Computed values

With hybrid DFT (HSE06), we obtain for Y₆InSnC₂ (Fm-3m) (on the lattice of Y6SnGeC2) (remark: without LO-TO splitting) a highest zone-center phonon frequency of 513 cm⁻¹.
With SevenNet-0+D3(BJ) (machine-learned potential), we obtain for Hf2TiS4Se2 (Cm) a formation energy of -1.49 eV per atom.
Calculations on Mg₃Ta₂O₈ (R-3m) with HSE06+BSE yield a binding energy of the lowest direct exciton of 1.429 eV, an energy of the lowest bright exciton of 4.991 eV and a refractive index at 589 nm with excitons of 1.904.
With HSE12, we obtain for orthorhombic nickel monosilicide (Pnma) a volume of 11.7 Å³ per atom. As measured, it has a volume of 12.15 Å³/atom (diffraction).